PBEsol run on ScNbO4 (P-4m2) (remark: without LO-TO splitting) finished: ω_max(Γ) = 656 cm⁻¹
PBE+D3(BJ) run on TiF2Br2 (Cmmm), (010) plane strained biaxially by +1.6%, remaining dimensions unchanged (remark: without LO-TO splitting) finished: ω_max(Γ) = 397 cm⁻¹
MACE-MPA-0+D3(BJ) (machine-learned potential) run on ZrSiS (P4/nmm), +2.4% biaxial strain in the (001) plane (remark: without LO-TO splitting) finished: ω_max(Γ) = 338 cm⁻¹; vs lab value: unstrained ZrSiS (tetragonal PbFCl-type, P4/nmm): highest zone-centre phonon 347 cm⁻¹ (single crystal, 300 K, Raman spectroscopy)
MACE-MPA-0 (machine-learned potential) run on Cs2LiInI6 (P4/mmm) (remark: doubtful: it relaxed to a cell whose proportions differ from the given one's by over 8%; without LO-TO splitting) finished: ω_max(Γ) = 166 cm⁻¹